Formula; Symmetry; Case; Theory; Remark; Result; experimental value
AgAlO2; P63/mmc; +1.2% shear strain between [11-20] and [1-100]; DFT (LDA); -; calculated bandgap 1.51 eV; unstrained AgAlO2 (Pna21): band gap 2.95 eV (powder)
Cd₂SSe; -; sheet; WC; -; calculated bandgap 0.16 eV; -
VCrN; #162; -; DFT-PBEsol; -; density of electronic states g(E) within roughly 0.4 eV on either side of the Fermi level 0.893 states/eV per atom; -
MgCd₂Zn₂O₅; #1; -2% (001) biaxial strain; DFT-r2SCAN; doubtful; harmonic average of the effective mass of holes over crystal directions 0.602 m_0; -
La2Ir3NiP4; P-4m2; -; DFT-r2SCAN; doubtful: the cell's symmetry or starting geometry may have kept it from a lower structure; density of electronic states g(E) within roughly 0.2 eV on either side of the Fermi level 0.557 states/eV per atom; -
CBr₃F₃Si; #12; -; HSE06+D3; -; volume per atom 25.2 A^3/atom; -
NaO₂I; #15; -; DFT-PBEsol; -; lowest ω_opt(Γ) (< 0 if imaginary) 54.21 1/cm; -
NbTe₂; #187; -1% strain applied along the [11̄00] axis; r2SCAN+D3(BJ); -; "lattice parameter a 3.663 Å; lattice parameter c 27.20 Å; ρ_calc 7.271 g cm⁻³; mean NN distance 2.787 Å; shortest Te–neighbor distance in the first coordination shell 2.781 Å; longest Te–neighbour distance in the first coordination sphere 2.802 Å"; unstrained NbTe2 (C2/m): density 7.6 g/cm³
Pd4LiAg2; Immm; -; DFT-PBEsol; -; density of electronic states g(E) within roughly 0.2 eV on either side of the Fermi level 0.627 states/eV per atom; -
RbSr₂BiO₅; #71; -; evGW0@r2SCAN; -; calculated bandgap 3.49 eV; -
Ta₂Co₃Al₃; #99; -; MACE-MPA-0 (machine-learned potential); -; lowest ω_opt(Γ) (< 0 if imaginary) 104.5 1/cm; -
Sc₈Fe₂InGa₅; #139; -; DFT-HSE06; -; calculated bandgap 0.00 eV; -
NbMo₂PtSe₈; #10; -; r2SCAN+rVV10; -; formation energy -0.50 eV per atom; -
V₃TeSe₅; #8; -; rVV10; -; volume per atom 21.3 A^3/atom; -
La₄SiGeBr₄; #10; [100], [010] shear strain component = +2.4%; PET-MAD-S 1.6+D3(BJ) (machine-learned potential); -; "ΔE vs. the undeformed cell 1.385 meV per atom; shear stress σ_s 0.571 GPa"; -
C₂Cl₆Br₅SeTa; #36; -; rVV10; -; lowest ω_opt(Γ) (< 0 if imaginary) 13.14 1/cm; -
GaAl₄N₅; #87; -3% strain applied along the [100] axis; mBJ; -; calculated minimum vertical band gap 5.224 eV; -
V₂RuIrRh₈; #12; [100], [010] shear strain component = +2.4%; DFT-HSE06; -; density of electronic states g(E) within roughly 0.4 eV on either side of the Fermi level 0.614 states/eV per atom; -
Li₂MgCuF₆; #123; -; DFT (LDA); -; "density of electronic states g(E) within roughly 0.2 eV on either side of the Fermi level 0.175 states/eV per atom; spin polarization near the Fermi level -36.35 %; maximum atom-resolved spin moment 0.502 μB"; -
V2Ir3Zn; P4/mmm; -; DFT-r2SCAN; -; density of electronic states g(E) within roughly 0.4 eV on either side of the Fermi level 0.805 states/eV per atom; -
Yb3Ag2HgGe3; Imm2; -; SevenNet-l3i5 (machine-learned potential); -; volume per atom 22.0 A^3/atom; -
Li₂HgSiS₂Se₂; #42; -; DFT-PBEsol; -; "Voigt–Reuss–Hill shear modulus 16.12 GPa; Young's modulus E in the Hill approximation 42.67 GPa; VRH Poisson's ratio 0.324; polycrystalline longitudinal sound velocity 3.740 km s⁻¹; v_t (polycrystal) 1.910 km s⁻¹"; -
SnSe; #187; -; PET-OMat-S (machine-learned potential); -; "c44 18.14 GPa; VRH Poisson's ratio 0.374; polycrystalline longitudinal sound velocity 3.145 km s⁻¹; v_t (polycrystal) 1.409 km s⁻¹; Debye temperature from elastic wave velocities 155.6 K"; "SnSe (Pnma): transverse speed of sound 1250 m/s (ultrasonic pulse echo); SnSe (phase not stated): Debye temperature 210 K (80 K); SnSe (α, Pnma): Poisson's ratio 0.22, longitudinal speed of sound 2717 m/s"
AuAgPd₂In₂; #156; -; DFT-r2SCAN; -; density of electronic states g(E) within roughly 0.2 eV on either side of the Fermi level 0.364 states/eV per atom; -